Simulation summary

We ran r²SCAN on Mg(Sn) in chalcopyrite cadmium tin diarsenide in No. 122 (1 in 8) and found that its unit-cell parameter a is 6.097 Å, its lattice parameter c is 12.14 Å, its doped-site bond distance d_avg, averaged over the 4 nearest neighbours is 2.604 Å and its per-atom volume change ΔV/V0 is -0.638 %.
When Re(Mo) in Fe3Hf2Mo in No. 166 (1 in 4) is calculated with PBEsol (remark: not the ground state), the unit-cell parameter a is 5.030 Å, the lattice parameter c is 11.68 Å, the doped-site bond distance d_avg, averaged over the 6 nearest neighbours is 2.429 Å and the per-atom volume change ΔV/V0 is -0.278 %.
We ran r²SCAN on As substituting for Si in BaRh4Si4 in I4/m (1 in 12) and found that its unit-cell parameter a is 8.720 Å, its lattice parameter c is 4.160 Å, its doped-site bond distance d_avg, averaged over the 6 nearest neighbours is 2.492 Å and its per-atom volume change ΔV/V0 is 0.880 %.
When Cu2MgS4Si (Pmn21) is measured, a = 7.563, b = 6.448, c = 6.179 Å (single crystal, single-crystal X-ray diffraction, on the paper's own axes). We ran r²SCAN on Cu2MgS4Si in No. 31 and found that its unit-cell parameter a is 7.527 Å, its b lattice parameter is 6.402 Å and its lattice parameter c is 6.164 Å.
As measured, CoInMn2 (F-43m) has a = 6.142 Å (polycrystal, powder XRD). When CoInMn2 in No. 216 is calculated with r²SCAN (remark: doubtful), the unit-cell parameter a is 6.208 Å.
We ran r²SCAN on GaPbSrZn2 in No. 42 and found that its unit-cell parameter a is 6.309 Å, its b lattice parameter is 6.315 Å, its lattice parameter c is 11.59 Å, its ρ_calc is 7.123 g/cm³, its average nearest-neighbour interatomic distance is 2.788 Å and its Pb–neighbour distance averaged over the 5 closest atoms is 2.815 Å.
We ran PBEsol on Ge(Ga) in AlAs3Ga2 in No. 119 (under -1.2% of biaxial strain in the (001) plane, 1 in 10) and found that its unit-cell parameter a is 3.963 Å, its lattice parameter c is 17.44 Å, its doped-site bond distance d_avg, averaged over the 4 nearest neighbours is 2.490 Å and its per-atom volume change ΔV/V0 is 0.789 %.
When TiSe2 (P-3m1) is measured, a = 3.537, c = 6.007 Å (1T, powder). We ran r2SCAN+D3(BJ) on 1T-TiSe2 in P-3m1 and found that its unit-cell parameter a is 3.534 Å and its lattice parameter c is 6.047 Å.
When Sn(Mn) in CaF5Mn in No. 15 (1 in 4) is calculated with r²SCAN (remark: not the ground state), the unit-cell parameter a is 9.085 Å, the b lattice parameter is 6.574 Å, the lattice parameter c is 7.848 Å, the doped-site bond distance d_avg, averaged over the 6 nearest neighbours is 1.971 Å and the per-atom volume change ΔV/V0 is 4.166 %.
Measurements on K0.5Na0.5C (Pnma) find a = 7.397, b = 5.422, c = 7.737 Å (295 K, powder XRD, on the paper's own axes). We ran HSE06 on ordered K0.5Na0.5C in No. 62 and found that its unit-cell parameter a is 7.385 Å, its b lattice parameter is 5.457 Å, its lattice parameter c is 7.671 Å, its ρ_calc is 1.850 g/cm³, its average nearest-neighbour interatomic distance is 2.039 Å and its shortest nearest-neighbor distance is 1.253 Å.
We ran r²SCAN on Sn(Bi) in BiPt2Te3 in No. 164 (1 in 6) and found that its unit-cell parameter a is 8.151 Å, its lattice parameter c is 5.411 Å, its doped-site bond distance d_avg, averaged over the 3 nearest neighbours is 2.758 Å and its per-atom volume change ΔV/V0 is -0.386 %.
When Ag5Cu4 in No. 157 is calculated with r²SCAN, the unit-cell parameter a is 4.835 Å and the lattice parameter c is 6.608 Å.